Simulation summary

| Compound | Space group | System | measured | Theory | Remark | Result |
|---|---|---|---|---|---|---|
| CrTiAg2S4 | No. 10 | - | - | SCAN | doubtful | density of states within about 0.2 eV of the Fermi level 0.258 states/eV per atom; spin polarisation near the Fermi level -91.72 %; largest spin moment on one atom 2.791 μB |
| CsRb3Sr2Ca2As4 | Fmm2 | - | - | r2SCAN+D3(BJ)-ATM | - | mean electronic relative permittivity 5.321; long-wavelength refractive index (mean over directions) 2.307 |
| PbLaSbO6 | No. 149 | - | - | GW (G0W0@HSE06) | - | calculated band gap 4.34 eV |
| Ag2CuAu3 | No. 12 | +3% uniaxial strain parallel to [010] | - | r²SCAN | - | longest distance from Au to its first shell of neighbours 2.904 Å; mean transverse strain -1.292 % |
| TiPt2Se5Te | Cm | - | - | r2SCAN+D3(BJ) | - | lattice constant a 6.269 Å; lattice constant b 10.96 Å; lattice constant c 6.402 Å; density 7.627 g/cm³; mean distance to the nearest neighbour 2.509 Å; β of the conventional cell 108.1 ° |
| SnGaKS4 | No. 82 | - | - | r²SCAN | - | static permittivity 7.4 |
| PtSc3O | No. 221 | - | - | vdW-DF3-opt2 | - | Poisson's ratio (Hill average) 0.336; longitudinal speed of sound in a polycrystal 5.310 km/s; transverse speed of sound in a polycrystal 2.640 km/s; elastic Debye temperature 351.1 K |
| HgCaCl2 | No. 166 | - | - | RPA@r2SCAN | - | energy of formation -1.97 eV/atom |
| SnIn2AgAu2 | No. 115 | biaxially strained by -2.25% in the (001) plane | - | GGA-PBEsol | without LO-TO splitting | top optical phonon 158 cm-1 |
| PbCa4O5 | No. 87 | - | - | GGA-PBEsol | - | lowest optical phonon at the zone centre (negative if imaginary) 92.86 cm⁻¹; mean electronic relative permittivity 5.122; long-wavelength refractive index (mean over directions) 2.263; birefringence (extraordinary less ordinary index) 0.270 |
| Ca2Rh3Pd | R-3m | - | - | r2SCAN+rVV10 | - | energy of formation -0.48 eV/atom |
| orthorhombic tridymite (SiO2) | No. 20 | under an applied pressure of 4.5 GPa | SiO2 (P42/mnm) at ambient pressure: optical gap 8.75 eV (single crystal, 290 K, optical absorption threshold) | WC | - | calculated smallest direct gap 5.943 eV |